First-principles data

rhombohedral Ba5SrC12O12N12 (space group R32, #155) by r2SCAN+rVV10 → mean atomic volume 13.3 Å3/atom
Be4P2Te (space group I-4m2) by HSE → mean atomic volume 15.4 Å3/atom
orthorhombic SnB5O7F3 (space group Cmc2_1, #36) by r²SCAN → mean atomic volume 10.9 Å3/atom
tetragonal Li4Pd2SiAs (space group P-4m2, #115) by r²SCAN → mean atomic volume 13.4 Å3/atom
rhombohedral CdSiO3 (cadmium metasilicate) (space group R-3c, #167) by HSE → mean atomic volume 9.1 Å3/atom; vs experiment: CdSiO3 (P21/c): volume 12.62 Å³/atom (293 K, diffraction)
tetragonal Y2MgNi2 (space group P4/mbm, #127) by r²SCAN → mean atomic volume 20.2 Å3/atom
Rb10CdBr12F48 (space group P422) by r2SCAN+rVV10 → mean atomic volume 18.4 Å3/atom
Li2CaTeI2 (space group R3m) by r2SCAN+rVV10 → mean atomic volume 31.7 Å3/atom
perovskite-type rubidium niobate (space group Amm2, #38) by r2SCAN+rVV10 → mean atomic volume 13.5 Å3/atom; vs experiment: volume 13.63 Å³/atom (300 K, diffraction)
hexagonal Ca2SbO3(OH)3 (space group P6_3cm, #185) by r²SCAN → mean atomic volume 11.9 Å3/atom
tetragonal Au5Cd8O2 (space group I4/mmm, #139) by r²SCAN → mean atomic volume 17.7 Å3/atom
SrUO4 (space group R-3m) by r2SCAN+rVV10 → mean atomic volume 13.6 Å3/atom
CaPtBi (space group Pnma) by r2SCAN+rVV10 → mean atomic volume 23.6 Å3/atom
monoclinic GaRhO3 (space group C2/m, #12) by r²SCAN → mean atomic volume 11.0 Å3/atom
orthorhombic SrWO2N (space group Pmma, #51) by r²SCAN → mean atomic volume 12.6 Å3/atom
rhombohedral LuAuO2 (space group R-3m, #166) by r2SCAN+rVV10 → mean atomic volume 15.4 Å3/atom
tetragonal Mg3ZrHg5 (space group I4mm, #107) by r2SCAN+rVV10 → mean atomic volume 20.5 Å3/atom
cubic LiIrIn2 (space group Fm-3m, #225) by r²SCAN → mean atomic volume 17.0 Å3/atom; vs experiment: volume 16.88 Å³/atom (diffraction)
tetragonal BaPd2Si2 (space group P4/nmm, #129) by r²SCAN → mean atomic volume 20.9 Å3/atom
SrMgF4 (space group Cmc21) by r²SCAN → mean atomic volume 13.3 Å3/atom; vs experiment: SrMgF4 (P21): volume 13.31 Å³/atom (298 K, diffraction)
ReB2-type tungsten diboride by r²SCAN → mean atomic volume 9.6 Å3/atom; vs experiment: WB2 (P6/mmm): volume 8.03 Å³/atom (diffraction)
fluorite-type manganese(II) fluoride by r²SCAN → mean atomic volume 11.5 Å3/atom; vs experiment: MnF2 (P42/mnm): volume 13.11 Å³/atom (diffraction)
monoclinic InRhSe2Cl2 (space group P2_1/m, #11) by r2SCAN+rVV10 → mean atomic volume 23.7 Å3/atom
tetragonal SrPrCrO4 (space group I4mm, #107) by r²SCAN → mean atomic volume 13.1 Å3/atom
tetragonal RbLiSe (space group P4/nmm, #129) by r²SCAN → mean atomic volume 26.6 Å3/atom
Tl3NbTe4 (space group I-43m) by r2SCAN+rVV10 → mean atomic volume 35.4 Å3/atom
hexagonal Mg3Ga2Al4 (space group P-62m, #189) by r²SCAN → mean atomic volume 18.5 Å3/atom
cubic MgPtAl (space group F-43m, #216) by r²SCAN → mean atomic volume 18.5 Å3/atom
orthorhombic KCrTe3 (space group Cmcm, #63) by r2SCAN+rVV10 → mean atomic volume 31.0 Å3/atom
rhombohedral Sc(H2PO2)3 (space group R-3, #148) by r²SCAN → mean atomic volume 11.5 Å3/atom
Rb4Hf3Se14 (space group C2/c) by r2SCAN+rVV10 → mean atomic volume 30.3 Å3/atom
rhombohedral Zr2Tc3Mn (space group R-3m, #166) by r²SCAN → mean atomic volume 16.9 Å3/atom